Computed values

Compound & Space group & Method & Atomic volume [A^3/atom] & measured \\
\hline
cubic AuRbF3 & Pm-3m & DFT-r2SCAN & 17.4 & - \\
rhombohedral In2CaS4 & R-3m & r2SCAN+rVV10 & 25.5 & In2CaS4 (Fd-3m): volume 22.33 Å³/atom (diffraction) \\
cubic PbRh2Y & Fm-3m & DFT-PBEsol & 18.3 & - \\
rhombohedral InP3 & R-3m & DFT-r2SCAN & 20.4 & volume 19.79 Å³/atom (diffraction) \\
rhombohedral CdCN2 & R3 & r2SCAN+rVV10 & 13.4 & CdCN2 (R-3m): volume 13.10 Å³/atom (diffraction) \\
cubic Rh3CoC & Pm-3m & DFT-r2SCAN & 12.7 & - \\
palmierite-type Ba3Nb2O8 & R-3m & DFT-PBE & 17.9 & volume 17.29 Å³/atom (diffraction) \\
hexagonal BeAcSi & P63/mmc & DFT-r2SCAN & 22.4 & - \\
rhombohedral TiMgN2 & R-3m & DFT-PBE & 9.9 & - \\
rhombohedral LaKTe2 & R-3m & DFT-r2SCAN & 39.3 & volume 38.36 Å³/atom (diffraction) \\
tetragonal AlBe2CuS4 & I-4 & DFT-PBE & 16.5 & - \\
tetragonal LiGeBO4 & I-4 & DFT-HSE06 & 10.0 & volume 9.99 Å³/atom (diffraction) \\
trigonal NbTiS2 & P-3m1 & DFT-PBE & 15.2 & - \\
tetragonal CoBiF6 & P42/mcm & r2SCAN+U & 12.7 & - \\
orthorhombic Fe2CsF7 & Cmmm & r2SCAN+U & 15.5 & - \\
Gd6MnBi2 & P-62m & DFT-r2SCAN & 29.9 & - \\